DFT results

Te2SeO7 (space group Pmn2_1, no. 31) by r2SCAN+D4 → lowest optical phonon frequency at Γ 49 cm^-1, highest zone-centre phonon wavenumber with the longitudinal-optical (LO) correction 937 cm^-1, static dielectric constant perpendicular to the layers 11.91
ZnGe4Se5 (space group R3m, no. 160) by an independent-particle absorption spectrum (r2SCAN, shifted to HSE06's gap) → calculated blueshift of the optical absorption onset from the electronic band gap 0.44 eV, birefringence at 589 nm 0.865, index of refraction n for 589 nm light 5.09
K2TaSbO6 (space group Fm-3m, no. 225) by G₀W₀@r2SCAN → n-type Fermi surface complexity factor N_v*K* from G0W0 2.9, minimum eigenvalue of the G0W0 electron effective mass tensor 0.37 m_0, electron effective mass m* from one-shot GW along the axis of largest mass 0.37 m_0, assured n-type complexity factor calculated with G0W0 2.9, assured conduction-band density of states effective mass in the G0W0 approximation 0.77 m_0
chalcopyrite cadmium silicon arsenide, carriers: holes by HSE06 with spin-orbit coupling where it matters, averaged at 300 K, over all directions → HSE06 mean hole effective mass m_h* 0.29 m_0
Cs2RbBiTe3(011) surface (space group Pnma, no. 62) by r2SCAN+rVV10 (remark: perhaps lowered by a distortion) → surface energy per unit area 0.20 J m-2
ordered Ge0.75Si0.25O2 (space group P3_221, no. 154) by DFT-r2SCAN → ρ 3.88 g/cm^3, decomposition energy (negative if stable) 51 meV/atom, E_coh 5.32 eV/atom
G-type Nd2Si2O7 (space group P21/c), temperature: 300 by DFT-r2SCAN → maximum directional lattice thermal conductivity at 300 K from the Boltzmann transport equation with r2SCAN 1.55 W/(m·K), isotopically pure average lattice thermal conductivity at 300 K (r2SCAN, BTE) 1.46 W/(m·K), proportion of heat-carrying phonon scattering due to four-phonon interactions in an r2SCAN BTE calculation at 300 K 14.0 %, phonon mean free path at 50% cumulative lattice thermal conductivity at 300 K (BTE, r2SCAN) 7.0 nm, lattice thermal conductivity along the a axis at 300 K from the Boltzmann transport equation with r2SCAN 1.42 W/(m·K), r2SCAN lattice thermal conductivity κ_L in the b direction at 300 K from the phonon Boltzmann equation 1.40 W/(m·K) [experiment: Nd2Si2O7 (P41): thermal conductivity = 1.2 W/(m K) (polycrystal, 295 K, steady-state thermoreflectance)]
Nb4MoGaAl2 (space group I4/mcm, no. 140) by isotropic Eliashberg theory in r2SCAN → isotropic Migdal–Eliashberg critical temperature 0.7 K
La4TiV4O15(103) surface (space group C2/c, no. 15) by DFT-r2SCAN (remark: perhaps lowered by a distortion) → surface energy per unit area 1.24 J m-2
Na2PdV2O7 (space group C2/c, no. 15) by r2SCAN+rVV10 → enthalpy of formation -2.19 eV/atom
TaIrSn (space group F-43m, no. 216) by DFT-HSE06 → calculated bandgap energy 1.61 eV [experiment: optical gap = 2.4 eV (diffuse reflectance)]
LaAsO4 (space group I41/amd) by DFT-r2SCAN → incompressibility 117 GPa
Co2Pd3 (space group R-3m, no. 166) by DFT-r2SCAN → ρ 10.76 g/cm^3, decomposition energy (negative if stable) 74 meV/atom, E_coh 4.30 eV/atom, density of states at the Fermi level 0.97 per eV per atom
LiRu7N (space group Amm2, no. 38) by DFT-r2SCAN → calculated bandgap energy 0.00 eV
HfSnO4 (space group Pmmm, no. 47) by DFT-r2SCAN → enthalpy of formation -2.81 eV/atom
Sn(BF4)2 (space group C2) by HSE06+D3 → net spin moment 0.00 Bohr magnetons per atom
Ba3Cu26O16 (space group C222, no. 21) by r2SCAN+U → shear elastic modulus 8 GPa, Young's modulus 23 GPa
La2O2(O2) (space group C2/m, no. 12) by r2SCAN, quasi-harmonic to first order → average linear CTE at 300 K (r2SCAN) 9.6 10⁻⁶/K, average linear thermal expansion coefficient from 300 to 1000 K calculated with r2SCAN 10.5 10⁻⁶/K, Grüneisen γ (300 K, r²SCAN) 1.60, constant-volume thermal pressure coefficient at 300 K from the r2SCAN functional 3.56 MPa/K, linear thermal expansion coefficient along the a axis at 300 K (r2SCAN) 10.2 10⁻⁶/K, axial thermal expansivity along b at T = 300 K from r²SCAN 2.4 10⁻⁶/K
Rh2Te(100) surface (space group Fm-3m, no. 225) by DFT-PBEsol → surface energy per unit area 0.77 J m-2
K2GaAlSn4 (space group Cc, no. 9) by DFT-HSE06 → calculated bandgap energy 0.74 eV
ordered Sr0.5Ca0.5N2 (space group P4/mmm, no. 123) by DFT-r2SCAN → net spin moment 0.00 Bohr magnetons per atom
Ta2TeO8 (space group P2_1/c, no. 14), temperature: 300 by DFT-HSE06 → HSE06 lattice thermal conductivity κ_lat in the c direction at 300 K from the phonon Boltzmann equation 16.34 W/(m·K)
In3S4 (space group C2/m, no. 12) by PBEsol with the coupling to phonons → Sommerfeld coefficient 4.07 mJ/(mol K²)
GaAl2F7 (space group Pmc2_1, no. 26) by DD-RSH-CAM with spin-orbit coupling → calculated energy by which the lowest direct gap exceeds the band gap with the DD-RSH-CAM functional 0.03 eV